Simulation summary

Within r2SCAN+SOC, MoTaS3Te [#156] (+2% equibiaxial strain in (0001)) (remark: doubtful: a missing or small moment may come from starting with too little spin, or none) is found to have a net spin moment of 0.01 μB per atom.
ZrV2S4Se2 [P-3m1] (-2.25% biaxial strain in the (0001) plane, other dimensions held) was studied in r2SCAN+rVV10, where its net spin moment equals 0.23 μB per atom.
Mn2GeS4 [#121] was studied in PBEsol+U, where its net spin moment equals 0.00 μB per atom.
Within WC, GdSnN [P4/nmm] (at 0.5 GPa) is found to have a net spin moment of 2.19 μB per atom.
Within r2SCAN+rVV10, Fe2Sr2OS2Cl2 [#139] ([001] axis strained uniaxially by +2%) is found to have a net spin moment of 0.89 μB per atom.
CoFe3B2 [#42] was studied in WC, where its net spin moment equals 1.06 μB per atom.
Ti3CoRh2 [P4/mmm] was studied in rev-vdW-DF2+SOC, where its net spin moment equals 0.09 μB per atom.
Within r²SCAN, CoRuPd2Si2 [P-4m2] is found to have a net spin moment of 0.34 μB per atom.
Within r2SCAN-L, FeBiB2O6 [#148] (keeping the YFeB2O6 lattice) is found to have a net spin moment of 0.50 μB per atom.
stannite-type CuMn2InSe4 [I-42m] (-2.25% biaxial strain in the (001) plane, other dimensions held) was studied in r2SCAN+rVV10, where its net spin moment equals 0.00 μB per atom.
NdCsS2 [#194] (+3% biaxial strain in (0001), no Poisson relaxation) was studied in HSE, where its net spin moment equals 0.75 μB per atom.
VNbW2Te8 [#44] was studied in rVV10, where its net spin moment equals 0.15 μB per atom.
Fe3Co2 [#12] (-2.4% equibiaxial strain in (001)) was studied in HSE, where its net spin moment equals 2.60 μB per atom.
Co3Fe2Mn [#123] (+1.2% equibiaxial strain in (110)) was studied in r²SCAN, where its net spin moment equals 2.34 μB per atom.
Within vdW-DF-C09, OsCsF6 [#166] is found to have a net spin moment of 0.38 μB per atom.
cubic perovskite SrFeO3 [Pm-3m] was studied in HSE12, where its net spin moment equals 0.80 μB per atom. Measurements on it find a saturation moment per atom of 0.7 μB (in a saturating field, 4 K, pulsed-field magnetization along [111]).
Within r2SCAN+rVV10, Mn2Cd3SeTe4 [#119] (keeping the Cd3Zn2SeTe4 lattice) is found to have a net spin moment of 1.00 μB per atom.
Within r²SCAN, PbSnRh4Fe2 [#65] is found to have a net spin moment of 1.03 μB per atom.
Within GGA-PBEsol, NiCo2Ru2 [#10] is found to have a net spin moment of 0.74 μB per atom.
Within HISS, B2 FeCo [#221] is found to have a net spin moment of 2.50 μB per atom. Experimentally, it has a saturation moment per atom of 2.42 μB (magnetization).
IrNa4O4 [#12] was studied in HSE, where its net spin moment equals 0.33 μB per atom.
TlNiCoMn [#216] (keeping the MnCoNiSn lattice) was studied in HSE, where its net spin moment equals 1.49 μB per atom.
Ti2Ta2CN3 [#6] (keeping the Ta2W2CN3 lattice) was studied in GGA-PBEsol, where its net spin moment equals 0.10 μB per atom.
Within LDA, OsLiF6 [#148] (remark: doubtful: it relaxed to a cell whose proportions differ from the given one's by over 8%) is found to have a net spin moment of 0.38 μB per atom.